C18H6F10 (P-1): theory against experiment

Volume. Calculations give 10.58 Å³/atom with r2SCAN+rVV10. In the lab it is 11.31 Å³/atom (183 K, diffraction).